compound & space group & case & functional & result & measured \\
\hline
Hf4NbMoC6 & C2/m & - & r²SCAN & E$_{f}$ -0.89 eV atom⁻¹ & - \\
ordered Cd$_{0.5}$Zn$_{0.5}$S & P3m1 & +1% biaxial strain parallel to (0001) & r²SCAN & lattice parameter along the a axis 4.005 Å; unit-cell edge length c 6.533 Å; D$_{calc}$ 4.428 g/cm^3; mean nearest-neighbour (NN) spacing 2.394 Å; minimum first-shell coordination distance d$_{min}$ of Zn 2.328 Å; longest center-to-vertex distance in the Zn coordination polyhedron 2.412 Å & - \\
Te1 Ti1 & Pnma & - & OFR2 & V/N 21.0 Å^3/atom & Te1 Ti1 (P63/mmc): volume 20.34 Å³/atom (diffraction) \\
ordered BiSeI$_{0.5}$Br$_{0.5}$ & Pm & +1.6% [001] uniaxial strain & r2SCAN+D3(BJ) & V/N 34.1 Å^3/atom & - \\
Ga2 Se1 Y2 & R$\bar{3}$m & - & HSE & density of states within about 0.2 eV of the Fermi energy 0.182 states/eV per atom & - \\
K2 O5 S2 & P2$_{1}$/m & - & HSE & computed E$_{g}$ (direct) 4.923 eV & - \\
Cd1 Mg2 Sc6 Zn3 & Cmmm & - & GGA-PBEsol & E$_{f}$ -0.26 eV atom⁻¹ & - \\
Hf1 N2 Sr1 & P4/nmm & - & PET-OMat-S (machine-learned potential) & lowest zone-centre optic mode frequency (negative when imaginary) 74.89 cm⁻¹; average κ$_{L}$ at 300 K 4.736 W/(m K); lattice thermal conductivity perpendicular to the c axis at 300 K 5.046 W/(m K); phonon thermal conductivity along the c-axis at 300 K 4.115 W/(m K); lattice thermal conductivity (κ$_{xx}$ + κ$_{yy}$ + κ$_{zz}$)/3 at 300 K with one isotope per element 4.746 W/(m K) & - \\